First-principles data

Within r2SCAN+D3(BJ), the (100) surface of Sr5Ga2 (C2/c) (9.0 Å film) (remark: doubtful) is found to have a workfunction of 2.38 eV.
A neutral W-on-Ta antisite in Ta2WMo2Si3 (C2/c) (32-atom cell, from the pure elements) was studied in PET-MAD-S 1.6 (machine-learned potential), where its defect formation enthalpy ΔHf equals 0.80 eV.
A (001) slab of F6 Ga1 Y1 (#225) (8.1-Å-thick slab) was studied in HISS, where its ionization potential equals 11.56 eV.
The C_O defect in Nb1 O1 (#221) (substitution level 1/12) was studied in WC, where its density of electronic states g(E) within roughly 0.4 eV on either side of the Fermi level equals 0.339 states/eV per atom.
A (10-11) slab of Ge6 Mn6 Y1 (#191) (11.6-Å-thick slab) was studied in r2SCAN, where its surface formation energy equals 1.33 J/m².
A (110) slab of C1 Hf4 N3 (#123) (9.1-Å-thick slab) was studied in r2SCAN+D3(BJ)+SOC, where its density of electronic states g(E) within roughly 0.2 eV on either side of the Fermi level equals 0.264 states/eV per atom.
CoPtNiCuAl4 (I4mm) was studied in MACE-MPA-0 (machine-learned potential), where its polycrystalline transverse sound velocity equals 2.583 km s⁻¹ and its Debye temperature derived from elastic moduli equals 369.8 K.
Within PBEsol, Pt substituting for Pd in WIr2Pd (P-6m2) (under +0.75% of biaxial strain in the (0001) plane, 1 in 9) is found to have a unit-cell edge length a of 2.775 Å, a c-axis length of 8.851 Å, a doped-site bond distance d_avg, averaged over the 12 nearest neighbours of 2.786 Å and an atomic volume change ΔΩ/Ω0 of 0.059 %.
Within rVV10, As1 P1 (#10) (remark: doubtful) is found to have an avg. Fermi velocity vF of 4.715 10⁵ m/s.
Within LDA, Al3 Cu2 Hf2 Ni1 Sc1 (#38) is found to have a density of electronic states g(E) within roughly 0.4 eV on either side of the Fermi level of 0.626 states/eV per atom.
Ba1 O3 Sn1 (#167) was studied in MACE-MPA-0+D3(BJ) (machine-learned potential), where its mean atomic volume equals 14.4 Å³/atom. Measurements on Ba1 O3 Sn1 (Pm-3m) find a volume of 13.87 Å³/atom (diffraction).
Within HSE06, a (101) slab of Ba4 F10 Sn1 (#87) (10.3-Å-thick slab) is found to have a calculated minimum direct energy gap of 5.082 eV.
MoNiB2 (Pnma) was studied in r2SCAN, where its unit-cell edge length a equals 5.286 Å, its b equals 3.108 Å, its c-axis length equals 8.984 Å, its ρ equals 7.931 g cm⁻³, its mean NN distance equals 1.970 Å and its min. internuclear distance equals 1.771 Å.
The Nb_Fe defect in L12 Fe3Pt (#221) (substitution level 1/24) was studied in HSE06 (remark: doubtful: the cell isn't fully relaxed), where its density of electronic states g(E) within roughly 0.4 eV on either side of the Fermi level equals 0.422 states/eV per atom, its spin polarisation near the Fermi level equals -46.90 %, its net spin magnetic moment per cell equals 73.11 Bohr magnetons and its maximum local spin moment equals 3.407 Bohr magnetons.
Within TASK, a 2D slab of Cl1 S1 Sc1 (#59) (1 monolayer) is found to have an electron affinity of 4.16 eV.
Within r2SCAN, a (010) slab of Ge1 Sn1 Te3 (#46) (12.6-Å-thick slab) (remark: doubtful) is found to have a workfunction of 4.60 eV.
Within r2SCAN+rVV10, the I_Se defect (site 1 of 2) in ordered MoSe0.5Te1.5 (#1) (substitution level 1/4) is found to have a unit-cell edge length a of 3.502 Å, a b of 6.060 Å, a c-axis length of 14.48 Å, a doped-site bond distance d_avg, averaged over the 3 nearest neighbours of 2.763 Å and an atomic volume change ΔΩ/Ω0 of 1.549 %.
Within PBEsol, a (110) slab of Mn1 Pd8 (#139) (11.6-Å-thick slab) is found to have a mean NN distance of 2.685 Å, a separation of the film's two opposite outermost atomic planes of 9.552 Å and a min. internuclear distance of 2.665 Å.
The (110) surface of Li2MgIn (Fm-3m) (9.4 Å film) was studied in PBEsol, where its density of electronic states g(E) within roughly 0.2 eV on either side of the Fermi level equals 0.457 states/eV per atom.
Within PBEsol, La2YSb2 (P4/mbm) is found to have an E_f of -1.07 eV/atom.
Within SOGGA, a (101) slab of Sb2 Ti5 Zn1 (#140) (11.4-Å-thick slab) (remark: doubtful: it includes the strain energy of another functional's geometry) is found to have a surface formation energy of 1.85 J/m².
Pb substituting for Ag in SrAgVO4 (P21/m) (1 in 4) was studied in HSE06 (remark: doubtful: it includes the strain energy of another functional's geometry), where its substitution energy equals 0.18 eV.
The Cd_Y defect in B4 Y1 (#127) (substitution level 1/8) was studied in BEEF-vdW, where its density of electronic states g(E) within roughly 0.4 eV on either side of the Fermi level equals 0.126 states/eV per atom.
Within EAM (force field), the (11-20) surface of Ag3Cu (P-6m2) (5.6 Å film) is found to have a surface formation energy of 1.04 J/m².
The La_Sr defect in Au4 Ge3 Sb1 Sr2 (#21) (substitution level 1/6) was studied in r2SCAN, where its unit-cell edge length a equals 6.393 Å, its b equals 6.415 Å, its c-axis length equals 10.98 Å, its doped-site bond distance d_avg, averaged over the 17 nearest neighbours equals 3.512 Å and its atomic volume change ΔΩ/Ω0 equals -0.332 %.
Within r2SCAN, the Ni_Pd defect (site 4 of 4) in Bi2 Cu1 Pd9 (#123) (substitution level 1/18) is found to have a density of electronic states g(E) within roughly 0.4 eV on either side of the Fermi level of 0.576 states/eV per atom, a spin polarisation near the Fermi level of -14.55 %, a net spin magnetic moment per cell of 1.377 Bohr magnetons and a maximum local spin moment of 0.874 Bohr magnetons.
ordered CuAlSeTe0.5S0.5 (#1) was studied in MS2, where its conduction-band effective mass equals 0.20 m₀.
Within r2SCAN, a (10-10) slab of C1 Sn1 Y2 (#194) (6.2-Å-thick slab) is found to have a density of electronic states g(E) within roughly 0.2 eV on either side of the Fermi level of 0.733 states/eV per atom.
Within r2SCAN, Ra2ZrO4 (I4/mmm) is found to have an E_f of -3.27 eV/atom.
Within r2SCAN+rVV10+SOC, Pb substituting for Ga (2-fold site) in ScNiGa4 (P21/m) (1 in 16) (remark: doubtful: it includes the strain energy of another functional's geometry) is found to have a substitution energy of 1.26 eV.
Within HSE06, the (101) surface of SrSc2In3 (P4/mmm) (3.5 Å film) is found to have a density of electronic states g(E) within roughly 0.2 eV on either side of the Fermi level of 1.025 states/eV per atom.
Within EAM (force field), Ag1 Au8 Pd2 (#12) is found to have a G_Hill of 32.81 GPa, a VRH Young's modulus of 92.33 GPa, a Poisson's ratio (Hill) of 0.407, a longitudinal sound velocity vl (polycrystalline) of 3.473 km s⁻¹, a polycrystalline transverse sound velocity of 1.375 km s⁻¹ and a Debye temperature derived from elastic moduli of 182.2 K.